Calculated properties

tetragonal B1 In2 P3 (No. 119), -1.5% uniaxial strain along [001] by SOGGA -> atomic volume 19.8 A^3/atom
Pb2ZnSe2Te (P-3m1) by WC -> D(E) averaged from about 0.2 eV below to about 0.2 eV above E_F 0.032 states/eV per atom
monoclinic ordered Ge₀.₆₂₅Si₀.₃₇₅ (No. 8) by DFT-HSE06 -> wavenumber of the lowest-lying optical phonon at the Brillouin zone centre (negative if imaginary) 76.59 1/cm
infinite-layer SrCuO₂ (No. 123), -1.6% biaxial strain in the (001) plane by DFT-PBEsol -> D(E) averaged from about 0.2 eV below to about 0.2 eV above E_F 0.169 states/eV per atom, average Fermi velocity 7.006 10⁵ m/s, strain energy 8.344 meV/atom, average in-plane stress (σ_xx + σ_yy)/2 (tensile > 0) -6.361 GPa
GdScO2 (R-3m) by r²SCAN50 -> largest atomic spin magnetic moment 6.855 μB
cubic Rh1 Ti3 (No. 223) by PET-OMAD-S (machine-learned potential) (remark: without LO-TO splitting) -> highest-frequency Γ mode without LO–TO splitting 286 1/cm
Y6LuScO2 (Fm-3m) by OFR2 -> formation enthalpy -1.15 eV per atom
W2Mo4Co3Ru (Amm2) by SevenNet-l3i5 (machine-learned potential) (remark: doubtful: the cell and its end members may not have kept one structure) -> mixing energy relative to WMo₂Co₂ and WMo₂Ru₂ in the I4mm structure -3.808 meV/atom
tetragonal Ag1 Au1 Sc1 (No. 107), -2% uniaxial strain along [110] by DFT-r2SCAN -> lattice constant a 3.503 Å, cell parameter along the c axis 8.896 Å, calculated density 10.65 g/cm³, mean nearest-neighbour (NN) spacing 2.844 Å, minimum first-shell distance around Au 2.822 Å, longest Au–neighbour distance in the first coordination sphere 3.051 Å
tetragonal F1 I1 Rb1 (No. 139) by DFT-HSE06 -> wavenumber of the lowest-lying optical phonon at the Brillouin zone centre (negative if imaginary) 41.17 1/cm
YZrCu2Sn2 (P-6m2) by DFT-HSE06 (remark: without LO-TO splitting) -> highest-frequency Γ mode without LO–TO splitting 213 1/cm
beta-PbO₂ (No. 136), -0.75% uniaxial strain along [100] by DFT-PBEsol -> atomic volume 14.2 A^3/atom; vs measured: unstrained PbO2 (P42/mnm): volume 13.88 Å³/atom (diffraction)
monoclinic Hg1 Li2 Se1 Sn1 Te3 (No. 8) by DD-r²SCANH -> theoretical energy band gap 1.47 eV
cubic Laves phase YIr₂ by DFT-PBEsol (remark: without LO-TO splitting) -> highest-frequency Γ mode without LO–TO splitting 225 1/cm
monoclinic Ni1 Si1 (No. 12), on the lattice of PtSi by DFT-HSE06 -> D(E) averaged from about 0.2 eV below to about 0.2 eV above E_F 0.365 states/eV per atom, average Fermi velocity 8.679 10⁵ m/s
AuIn2 (Fm-3m), -0.5% biaxial strain in the (110) plane by r²SCAN-L -> atomic volume 24.6 A^3/atom; vs measured: unstrained AuIn2 (Fm-3m): volume 22.91 Å³/atom (diffraction)
orthorhombic Mg2 O3 Sr1 (No. 71) by DFT (LDA) -> formation enthalpy -3.06 eV per atom
AlGaN2 (Cm) by DFT-PBEsol -> bulk modulus B_0 196 GPa
AlB2PAs2 (Imm2), +2% uniaxial strain along [010], other dimensions held by DFT-PBEsol -> mean nearest-neighbour (NN) spacing 2.088 Å, minimum first-shell distance around Al 2.318 Å, longest Al–neighbour distance in the first coordination sphere 2.463 Å
cubic Al1 Ba2 O6 Ta1 (No. 225), at 5 GPa by GW (G0W0 from PBEsol) -> theoretical energy band gap 5.35 eV
Rb4BeP2 (R-3m) by TASK -> theoretical min. direct gap 3.339 eV
rhombohedral Mg4 S1 Se2 Te1 (No. 160) by PET-OMat-S (machine-learned potential) -> formation enthalpy -1.17 eV per atom
α-Si3N4 (P31c) by GFN1-xTB (tight binding) -> theoretical energy band gap 4.79 eV; vs measured: optical gap 5.6 eV (powder, diffuse reflectance edge)
rhombohedral Bi2 Na1 O6 Ta1 (No. 146) by DFT-r2SCAN (remark: without LO-TO splitting) -> highest-frequency Γ mode without LO–TO splitting 732 1/cm